Within r2SCAN+rVV10, alpha-cristobalite SiO2 is found to have a volume per atom of 13.5 Å³ per atom. In experiments on it, the volume is 14.35 Å³/atom (diffraction).